First-principles data

crystal & space group & system & experiment & method & remark & calculated band gap [eV] \\
\hline
ZnBr$_{2}$ (zinc bromide) & I4$_{1}$/acd, #142 & - & - & HSE06 & it relaxed far from the starting structure & 4.9 \\
InI (indium(I) iodide) & Cmcm, #63 & - & - & r²SCAN+D4 & - & 1.4 \\
LiNb3O8 & P21/c & - & band gap 3.71 eV (powder, diffuse reflectance) & PBE0 & - & 5.5 \\
FeI2 & P-3m1 & on the r2SCAN+U+rVV10 structure & - & CAM-B3LYP & - & 5.2 \\
CsGdZnTe$_{3}$ & Cmcm, #63 & - & band gap 2.13 eV (single crystal, single-crystal optical absorption) & PBE0 & - & 2.9 \\
alpha-lithium nitride & - & r2SCAN-optimized structure & band gap 2.2 eV (300 K) & G0W0@r²SCAN & - & 2.3 \\
Pb2V2O5(SeO3)2 & P-1 & - & Pb2V2O5(SeO3)2 (triclinic): band gap 2.39 eV & vdW-DF3-opt2 & - & 2.4 \\
Ba2V2Te2O11 & P21/m & - & - & BLYP & - & 3.2 \\
wolframite nickel tungstate & - & at the r2SCAN+U geometry & band gap 3.0 eV (monoclinic wolframite, powder, 300 K, optical absorption) & PBE0 & - & 4.7 \\
CaTaO$_{2}$N (calcium tantalum oxynitride) & Pmc2$_{1}$, #26 & r2SCAN-optimized structure & CaTaO2N (orthorhombic perovskite, Pnma): band gap 2.4 eV (powder, diffuse reflectance) & G0W0@PBE & - & 2.8 \\
alpha-lithium iridate & C2/m, #12 & - & band gap 0.34 eV (optical conductivity onset) & vdW-DF2 & - & 0.2 \\
MnV2O4 & Fd-3m & - & - & BEEF-vdW & - & 0.0 \\